Simulation summary

As measured, Tl2S (R3) has a = 12.12, c = 18.175 Å (X-ray diffraction). According to vdW-DF3-opt2, carlinite (Tl₂S) has a lattice constant a of 12.338 Å and a lattice constant c of 18.152 Å.
When SrCrO4 (P21/c) is measured, the band gap is 2.44 eV (powder, UV-visible diffuse reflectance). According to PBE, SrCrO₄ (No. 14) has a calculated band gap of 2.76 eV.